DFT results

[r²SCAN] NiCO3 (nickelous carbonate) (space group R-3c, no. 167): cell volume per atom = 8.9 Å³/atom [experiment: volume 9.05 Å³/atom (diffraction)]
[r2SCAN+rVV10] Sr2Bi2S5 (space group P-3m1): cell volume per atom = 26.6 Å³/atom
[r²SCAN] Lu4MnS7 (space group Cm), (101) surface (remark: on the second side of (101), C next to Lu, H to S): dissociative adsorption barrier of gas-phase CH4 (r2SCAN) = 1.822 eV, r2SCAN energy of CH4 fragments coadsorbed on neighboring sites = 1.70 eV, energy of the CH4 dissociation transition state with the r2SCAN functional = 1.82 eV
[the study of adsorption in BEEF-vdW (on RPBE's structures)] C15 Co2Zr (1 0 0) (space group Fd-3m, no. 227): BEEF-vdW ensemble spread of the H* binding energy = 0.08 eV, BEEF-vdW ensemble spread of the S* binding energy = 0.32 eV, σ_BEEF-vdW(ΔE_ads(H) − ΔE_ads(S)) = 0.30 eV
[r²SCAN] CuMg2 (1 3 0) (space group Fddd, no. 70): electron work function = 3.83 eV
[r²SCAN] Nb2HfC2 (space group Immm, no. 71), Br as a dilute alloying solute: enthalpy of solution of Br substituting for C = 3.51 eV, heat of solution of bromine on the carbon sublattice at the solubility limit = 5.55 eV, misfit volume of substitutional bromine on the carbon sublattice = 13.7 Å^3
[r²SCAN] SnTi2O6 (space group P4_2/mnm, no. 136): area-averaged γ of the equilibrium crystal shape (ECS) = 0.95 J m⁻², percentage area of the main crystallographic form in the equilibrium habit = 66 %, flatness of the equilibrium crystal habit = 1, particle elongation (Gibbs–Wulff construction) = 1.74, sphericity (Wulff construction) = 0.852, formation energy of a 5 nm nanoparticle = -2.710 eV per atom
[r²SCAN] Rh3ZrB (2 2 1) (space group Pm-3m, no. 221): electron work function = 4.42 eV
[BEEF-vdW, on RPBE's structures] 2H AlCu3 martensite (1 0 0), slab: large: BEEF-vdW sulfur adsorption energy E_ads = -1.32 eV
[r²SCAN] Fe2NiSe4 (space group C2/m, no. 12): lowest energy change on exchanging the positions of two dissimilar atoms = 0.02 eV
[r²SCAN] Ti5GeSi2 (space group I4/mcm, no. 140): bulk modulus = 138 GPa
[r2SCAN+rVV10] EuNi4As2 (space group P42/mnm): theoretical density = 9.00 g cm⁻³, decomposition energy ΔEd (compound minus competing phases) = 32 meV atom⁻¹, cohesive energy Ec = 4.59 eV per atom, electronic density of states at the Fermi level N(EF) = 0.95 per eV per atom
[HSE] In2Mn2O7 (space group Fd-3m, no. 227): computed smallest direct band-gap energy Eg,dir = 3.13 eV
[r²SCAN] Al9Co2 (space group P2_1/c, no. 14): magnetic moment = 0.00 μB/atom
[GW (G₀W₀@r2SCAN)] Li2ZnSnSe4 (space group Pc), start: r²SCAN: computed band gap Eg = 3.13 eV [experiment: band gap 1.87 eV (monoclinic)]
[r2SCAN+U] TiNi24Sr23O72 (space group P1, no. 1): theoretical density = 5.29 g cm⁻³, decomposition energy ΔEd (compound minus competing phases) = 37 meV atom⁻¹
[r²SCAN] Sc4CSe3 (space group Cmmm): magnetic moment = 0.00 μB/atom
[r2SCAN, against HSE06's band edges] BeCd3O4 (space group Pmn2_1, no. 31), nitrogen replacing oxygen: donor level below the CBM = 0.98 eV, distance of the deepest charge transition level from the closer band edge = 0.85 eV
[r²SCAN] CaPdF6 (space group R-3): bulk modulus = 22 GPa
[r²SCAN] MnHf (space group Fd-3m, no. 227): magnetic moment = 0.01 μB/atom
[r²SCAN] BiRhSm (0 1 0) (space group Pnma, no. 62): surface formation energy = 0.97 J m⁻²
[HSE] BaGe7N10 (space group Pc, no. 7): computed band gap Eg = 3.87 eV
[the study of a defect (r2SCAN, against HSE06's band edges, with one trapped carrier's self-interaction removed)] Mo6Th2SrK2O24 (space group P-1, no. 2), cadmium replacing strontium: ΔHf of the defect at EF = E_VBM + Eg/2 in its most favorable growth limit = 0.31 eV
[HSE] Cu2CaS2 (space group P-3m1, no. 164): computed smallest direct band-gap energy Eg,dir = 2.48 eV
[the study of adsorption in HSE06 (starting from r2SCAN's structures)] tetragonal barium dioxide (0 0 1): adsorption energy E_ads of F at the HSE06 level = 0.71 eV
[r2SCAN+U] Bi2NiMnO6 (bismuth nickel manganese oxide) (space group C2/c, no. 15): largest atomic magnetic moment = 2.73 Bohr magnetons, saturation magnetization = 0.50 T, energy by which FM order is favored over the best competing order = 13 meV per magnetic atom [experiment: Bi2NiMnO6 (monoclinic double perovskite, C2): saturation moment per atom 0.41 μB (ceramic, 5 K, magnetic hysteresis loop)]
[r2SCAN+rVV10] ZnK2Ge2O6 (space group C222_1, no. 20): ΔEf = -1.94 eV per atom
[r2SCAN+rVV10] Ag2GeTeS2 (space group Imm2, no. 44): bulk modulus = 56 GPa
[HSE] Rb2Ca(SeO3)2 (space group R-3m): cell volume per atom = 18.0 Å³/atom
[r²SCAN] BN (boron nitride) (space group F-43m, no. 216): cell volume per atom = 5.9 Å³/atom [experiment: volume 5.91 Å³/atom (diffraction)]
[HSE] SnLi2SeS2 (space group Cmc2_1, no. 36): computed smallest direct band-gap energy Eg,dir = 3.17 eV, computed SOC-corrected band gap = 3.12 eV, theoretical density = 3.26 g cm⁻³, decomposition energy ΔEd (compound minus competing phases) = 2 meV atom⁻¹
[HSE] Mg3In2S6 (space group P-3m1): computed band gap Eg = 2.24 eV